Simulation summary

formula; symmetry; case; experimental value; functional; volume [Å³ per atom]
U2BN; P21/m; no spin; -; r²SCAN; 13.7
K₂HfS₃; Pnma; -; -; r²SCAN; 28.6
MnP₂O₇; P2₁; -; -; r2SCAN+rVV10; 11.7
SrAcVTcO₆; P1̄; -; -; r²SCAN; 12.4
Ba₂AcNbO₆; Imm2; -; -; r²SCAN; 17.3
GdReO4I2; C2221; -; -; r²SCAN; 24.4
Li₂CoAlO₄; R3̄m; -; -; r²SCAN; 8.0
Pt₂ZnBi₂; Immm; -; -; r²SCAN; 21.0
FeF₄; I4/m; -; -; r2SCAN+U+rVV10; 11.9
PaUTiO₆; P1̄; -; -; r²SCAN; 12.6
SrTm₄C₂O₃; R3̄m; -; -; r²SCAN; 14.8
Li₂NiPtO₄; Imma; -; -; r2SCAN+U; 9.4
Ca₄Mn₂RuO₉; R3; -; -; r2SCAN+U; 12.4
SrPa2O6; Immm; no spin; -; r²SCAN; 13.6
stannite Cu₂CdSnS₄; -; -; -; GGA-PBE; 21.8
Ca₂Co₂GaGe₅; Ibam; treated as non-magnetic; -; r²SCAN; 17.9
Ta₂VFe₃Sb₃; Imm2; -; -; r2SCAN+rVV10; 16.7
RbHoSe2; R-3m; -; volume 29.92 Å³/atom (273 K, diffraction); r2SCAN+rVV10; 29.8
NaLiSr₂F₆; Fm3̄m; -; -; r²SCAN; 12.3
Mn₅Co₈Al₃; C2/m; -; -; r²SCAN; 11.6
CoMnFe₂O₆; R3; -; -; r2SCAN+U; 9.9
MgSiF₆; R3̄; -; -; r2SCAN0; 11.1
VN₂H₂; P3̄m1; -; -; r²SCAN; 8.0
Fr₂CdSnPo₄; C2; -; -; r2SCAN+rVV10; 45.0